zinc-blende indium(III) phosphide(110) surface (space group F-43m), 12.6 Å thick layer by WC -> E_vac − E_CBM 4.3 eV [measured: electron affinity = 4.4 eV ((110) face, derived from the photoelectric threshold)]
MoSeTe (space group R3m), two-dimensional structure, 1 monolayer by LDA (remark: doubtful) -> E_vac − E_CBM 4.4 eV
diamond-cubic germanium(111) surface, H-terminated 9.9 Å slab by PBEsol -> E_vac − E_CBM 4.0 eV
2H ε-gallium(II) selenide, two-dimensional structure, 2 layers thick by PBE+D3(BJ) -> E_vac − E_CBM 3.9 eV [measured: GaSe (phase not stated): electron affinity = 3.35 eV]